DFT results

We ran HSE06+D3(BJ) on Zr3SSe5 (P3m1) (remark: without LO-TO splitting) and found that its maximum zone-center phonon frequency (no LO-TO splitting) is 333 cm^-1. When Nb2Mo (Cmcm) is calculated with HSE06 (remark: without LO-TO splitting), the maximum zone-center phonon frequency (no LO-TO splitting) is 258 cm^-1. When HSbS2 (C2/m) is calculated with HSE06+D3(BJ) (remark: without LO-TO splitting), the maximum zone-center phonon frequency (no LO-TO splitting) is 2623 cm^-1. When alpha-molybdenum ditelluride is calculated with r2SCAN+rVV10 (remark: without LO-TO splitting), the maximum zone-center phonon frequency (no LO-TO splitting) is 292 cm^-1. Experimentally, MoTe2 (P63/mmc) has a highest zone-centre phonon of 290 cm⁻¹ (micro-Raman). We ran r2SCAN on GaAl3N4 (P-43m) (+0.75% biaxial strain in the (001) plane) (remark: without LO-TO splitting) and found that its maximum zone-center phonon frequency (no LO-TO splitting) is 722 cm^-1. We ran r2SCAN on Li2TlGaTe4 (I-4) (-2% uniaxial strain along [001]) (remark: without LO-TO splitting) and found that its maximum zone-center phonon frequency (no LO-TO splitting) is 326 cm^-1. We ran SevenNet-0 (machine-learned potential) on NbW3 (Immm) (remark: without LO-TO splitting) and found that its maximum zone-center phonon frequency (no LO-TO splitting) is 186 cm^-1. When Pb3Sn2S3Se2 (R3m) is calculated with PET-MAD-S 1.6 (machine-learned potential) (remark: without LO-TO splitting), the maximum zone-center phonon frequency (no LO-TO splitting) is 242 cm^-1. When ZrMoGe2Si2 (C2/m) is calculated with PET-OMAD-S (machine-learned potential) (remark: without LO-TO splitting), the maximum zone-center phonon frequency (no LO-TO splitting) is 321 cm^-1. We ran HSE06 on BaSnBiTaO6 (Cm) (remark: without LO-TO splitting) and found that its maximum zone-center phonon frequency (no LO-TO splitting) is 794 cm^-1. We ran PBEsol on FrLiHgS2 (I-4m2) (+1.5% shear strain between [110] and [001]) (remark: without LO-TO splitting) and found that its maximum zone-center phonon frequency (no LO-TO splitting) is 302 cm^-1. When TaRhCo (P63/mmc) (-1.5% biaxial strain in the (0001) plane) is calculated with MACE-MPA-0 (machine-learned potential) (remark: without LO-TO splitting), the maximum zone-center phonon frequency (no LO-TO splitting) is 255 cm^-1. We ran HSE12 on Rb2ZnF4 (rubidium tetrafluorozincate) (I4/mmm) (on the lattice of Rb2CdF4) (remark: without LO-TO splitting) and found that its maximum zone-center phonon frequency (no LO-TO splitting) is 412 cm^-1. We ran r2SCAN on SnS2 (tin disulfide) (Fd-3m) (+3.6% shear strain between [001] and [110]) (remark: without LO-TO splitting) and found that its maximum zone-center phonon frequency (no LO-TO splitting) is 326 cm^-1. Experiment gives unstrained SnS2 (P-3m1) a highest zone-centre phonon of 339 cm⁻¹ (single crystal, room-temperature far-infrared reflectivity). When CoCr2SnO6 (R3) is calculated with PBEsol (remark: without LO-TO splitting), the maximum zone-center phonon frequency (no LO-TO splitting) is 595 cm^-1. When orthorhombic magnesium silicon nitride (Pna21) (+0.75% biaxial strain in the (100) plane) is calculated with PBEsol (remark: without LO-TO splitting), the maximum zone-center phonon frequency (no LO-TO splitting) is 935 cm^-1. When unstrained MgSiN2 (wurtzite-derived orthorhombic, Pna21) is measured, the highest zone-centre phonon is 1026 cm⁻¹ (powder, Raman). We ran PET-OMat-S (machine-learned potential) on ZrAuGa2 (P4/mmm) (remark: without LO-TO splitting) and found that its maximum zone-center phonon frequency (no LO-TO splitting) is 214 cm^-1. When HfTi3C2 (Pm) is calculated with PET-OMat-S (machine-learned potential) (remark: without LO-TO splitting), the maximum zone-center phonon frequency (no LO-TO splitting) is 657 cm^-1. We ran HSE06 on Ca2AlF8 (C2/m) (+3% shear strain between [100] and [010]) (remark: without LO-TO splitting) and found that its maximum zone-center phonon frequency (no LO-TO splitting) is 586 cm^-1. We ran PBEsol on NaZnAsO4 (sodium zinc arsenate) (I-4) (+1% uniaxial strain along [100]) (remark: without LO-TO splitting) and found that its maximum zone-center phonon frequency (no LO-TO splitting) is 807 cm^-1. We ran MACE-MPA-0 (machine-learned potential) on La2Rh4NiPdB2 (I4/mmm) (-3% uniaxial strain along [001]) (remark: without LO-TO splitting) and found that its maximum zone-center phonon frequency (no LO-TO splitting) is 583 cm^-1. We ran PET-OMAD-S (machine-learned potential) on Al5P3Sb2 (R3m) (remark: without LO-TO splitting) and found that its maximum zone-center phonon frequency (no LO-TO splitting) is 421 cm^-1. When Mg2GeO4 (magnesium orthogermanate) (Imma) (+2% uniaxial strain along [001]) is calculated with rigid-ion Morse (force field) (remark: without LO-TO splitting), the maximum zone-center phonon frequency (no LO-TO splitting) is 883 cm^-1. Experiment gives unstrained Mg2GeO4 (Fd-3m) a highest zone-centre phonon of 777 cm⁻¹ (powder, Raman). When NiCuAg3 (Cm) (at 4 GPa) is calculated with MACE-MPA-0 (machine-learned potential) (remark: without LO-TO splitting), the maximum zone-center phonon frequency (no LO-TO splitting) is 193 cm^-1.